Calculated properties

When HgGaSSe (No. 186) is calculated with rev-vdW-DF2, the E_form is -0.24 eV atom⁻¹.
We ran PBEsol on Mn2HfTeO8 (No. 65) (AFM stacking of FM (001) layers) and found that its mass density is 6.603 g/cc and its average nearest-neighbor distance ⟨d_NN⟩ is 1.942 Å.
In experiments on unstrained HfFe6Ge6 (P6/mmm), the volume is 13.47 Å³/atom (diffraction). When HfFe6Ge6 (No. 191) ((10-10)-plane biaxial strain: -0.8%) is calculated with PET-OMat-S (machine-learned potential), the cell volume per atom is 13.6 Å³/atom.
We ran r2SCAN on SrTiH4 (No. 166) (pressurized to 8 GPa) and found that its calculated electronic band gap is 0.00 eV.
We ran LDA on Sr2AgAuBi2 (No. 115) (uniaxially strained by +2% along [100], zero transverse strain) and found that its density of electronic states g(E) within roughly 0.2 eV on either side of the Fermi level is 0.112 states/eV per atom.
When SnCd3S4 (No. 6) is calculated with HSE06, the cell volume per atom is 26.6 Å³/atom.
We ran PBEsol on Ni3Au (No. 194) and found that its bulk modulus K is 208 GPa.
In experiments on PtCu3 (Pm-3m), the formation enthalpy is -43.2 kJ/mol. We ran PBEsol on PtCu3 (No. 25) and found that its E_form is -0.09 eV atom⁻¹.
When YTiGe (No. 139) is calculated with SCAN, the magnetization M is 0.62 μ_B/atom.
We ran GAM on LaLuCu2O4 (P-3m1) and found that its bulk modulus K is 102 GPa.
We ran MGGAC on C12H7NO3 (No. 2) (pressurized to 1 GPa) and found that its calculated electronic band gap is 2.28 eV.
When TaMoCo (No. 107) is calculated with LDA (remark: doubtful: it includes the strain energy of another functional's geometry), the E_form is 0.10 eV atom⁻¹.
We ran r2SCAN+rVV10 on CsMnOSe (P4/nmm) (on the lattice of TlMnOSe) and found that its density of electronic states g(E) within roughly 0.2 eV on either side of the Fermi level is 0.656 states/eV per atom, its spin polarization near E_F is 99.09 % and its maximum site-projected spin moment is 3.989 Bohr magnetons.
We ran r2SCAN on Ca2ScAgTe4 (No. 10) and found that its a-axis length is 7.521 Å, its b lattice parameter is 4.368 Å, its c-axis lattice parameter is 7.646 Å, its mass density is 5.219 g/cc, its average nearest-neighbor distance ⟨d_NN⟩ is 3.027 Å and its conventional-cell β is 109.7 degrees.
We ran HSE06 on PtSi (No. 62) (using the PuSi cell parameters) and found that its density of electronic states g(E) within roughly 0.4 eV on either side of the Fermi level is 0.389 states/eV per atom.
We ran rev-vdW-DF2 on Mo4S3SeTe4 (No. 156) ((0001)-plane biaxial strain: -1.5%) and found that its a-axis length is 3.308 Å, its c-axis lattice parameter is 26.76 Å, its mass density is 6.999 g/cc, its average nearest-neighbor distance ⟨d_NN⟩ is 2.579 Å, its distance from molybdenum to the closest atom in its first coordination shell is 2.435 Å and its first-shell Mo bond distance (max.) is 2.702 Å.
When Ce2Pt4ZnPb3 (P-4m2) is calculated with r2SCAN, the density of electronic states g(E) within roughly 0.2 eV on either side of the Fermi level is 1.698 states/eV per atom, the spin polarization near E_F is 65.28 % and the maximum site-projected spin moment is 0.755 Bohr magnetons.
We ran HSE06 on FeCo2Ni9 (No. 123) and found that its calculated electronic band gap is 0.00 eV.
We ran DD-r2SCANH on COS (No. 160) and found that its calculated electronic band gap is 8.63 eV.
We ran HSE06+D3 on CTe2 (No. 136) and found that its cell volume per atom is 40.4 Å³/atom.
When La6In2AlGe (No. 22) is calculated with r2SCAN, the E_form is -0.57 eV atom⁻¹.
We ran HSE06+D3(BJ) on BiTaO4 (No. 12) (remark: doubtful: it includes the strain energy of another functional's geometry) and found that its E_form is -1.92 eV atom⁻¹.
When YUO4 (P4/mmm) (+2.4% biaxial strain in the (001) plane) is calculated with r2SCAN, the cell volume per atom is 13.1 Å³/atom.
When Pb2Te2Se (No. 63) is calculated with HSE06 (remark: doubtful: it includes the strain energy of another functional's geometry), the E_form is -0.26 eV atom⁻¹.
We ran PBEsol on Y2Co5P2 (No. 123) ((001)-plane biaxial strain: +3%) and found that its magnetization M is 0.06 μ_B/atom.
When Co5Cu7 (Cmmm) is calculated with optB88-vdW, the density of electronic states g(E) within roughly 0.4 eV on either side of the Fermi level is 0.901 states/eV per atom, the spin polarization near E_F is -60.51 % and the maximum site-projected spin moment is 1.548 Bohr magnetons.
When NiSe5SF2 (P1) is calculated with rev-vdW-DF2 (remark: doubtful: two programs disagree under rev-vdW-DF2), the m_e* is 0.96 mₑ.
Experimentally, unstrained PtS (P42/mmc) has a density of 10.04 g/cm³ (298 K). When PtS (No. 84) ((100)-plane biaxial strain: +2%) is calculated with HSE06, the c-axis lattice parameter is 6.725 Å, the mass density is 10.87 g/cc, the average nearest-neighbor distance ⟨d_NN⟩ is 2.329 Å, the distance from platinum to the closest atom in its first coordination shell is 2.310 Å, the first-shell Pt bond distance (max.) is 2.375 Å and the ε_⊥ (normal to the (100) plane) is -2.012 %.
When BaBiSe2F (No. 129) is calculated with AM05, the calculated electronic band gap is 0.66 eV.
We ran SCAN+rVV10 on Ta4N5 (No. 87) (uniaxial [100] strain of -4.5%) and found that its density of electronic states g(E) within roughly 0.2 eV on either side of the Fermi level is 0.153 states/eV per atom.
We ran r2SCAN on Ce2FeO4 (No. 139) and found that its calculated electronic band gap is 0.00 eV.
When Sc2In2SeS5 (Cm) is calculated with HSE06+D3, the average nearest-neighbor distance at the 6-coordinate Sc site is 2.628 Å.